Na2BaSi4 (Ima2): theory against experiment

Volume
- calculated, DFT-HSE06: 26.14 Å³/atom
- calculated, r2SCAN+rVV10: 25.87 Å³/atom
- calculated, DFT-r2SCAN: 26.31 Å³/atom
- calculated, r2SCAN+D4: 25.96 Å³/atom
- calculated, PET-OMat-S (machine-learned potential): 26.8 Å³/atom
- calculated, DFT-PBE: 26.34 Å³/atom
- measured: 26.21 Å³/atom (296 K, diffraction)